DFT results

Calculations on zinc silicon nitride (ZnSiN2) (#156) with PBEsol yield a theoretical electronic band gap of 0.77 eV.
Calculations on Co2AsI(11-20) surface (#187) (5.4 Å film) with r2SCAN (remark: doubtful: so small a gap may close between the k-points) yield a theoretical electronic band gap of 0.04 eV.
With HSE06, we obtain for a (100) slab of chromium niobate (CrNbO4) (#119) (3.9 Å film) a theoretical electronic band gap of 3.21 eV. Experiment gives bulk CrNbO4 (alloy, P42/mnm) a band gap of 2.39 eV (UV-vis diffuse reflectance).
With PBE0@PBE, we obtain for LiGeSiN3 (#8) a theoretical electronic band gap of 5.66 eV.
Calculations on ordered Hg0.8Cd0.2Se0.2Te0.8(11-20) surface (#160) (9.1 Å film) with r²SCAN0 yield a theoretical electronic band gap of 2.17 eV.
With PBEsol, we obtain for WMoN(11-20) surface (#160) (7.2 Å film) a theoretical electronic band gap of 0.00 eV.
With PBEsol, we obtain for a film with its surfaces parallel to the (110) planes of indium(III) arsenide (InAs) (about 9 Å thick, with Sb for the outermost As) a theoretical electronic band gap of 0.61 eV.
With PBEsol, we obtain for the (100) surface of MnFe6 (C2/m) (8.9 Å film) a theoretical electronic band gap of 0.00 eV.